According to PBEsol, α-GaN (-1.5% biaxial strain in the (0001) plane) (remark: without LO-TO splitting) has a highest zone-center phonon of 691 cm-1. As measured, unstrained GaN (P63mc) has a highest zone-centre phonon of 692 cm⁻¹ (300 K, inelastic x-ray scattering).
According to PBE, ordered Ta₀.₅Nb₀.₅C (#123) (remark: without LO-TO splitting) has a highest zone-center phonon of 606 cm-1.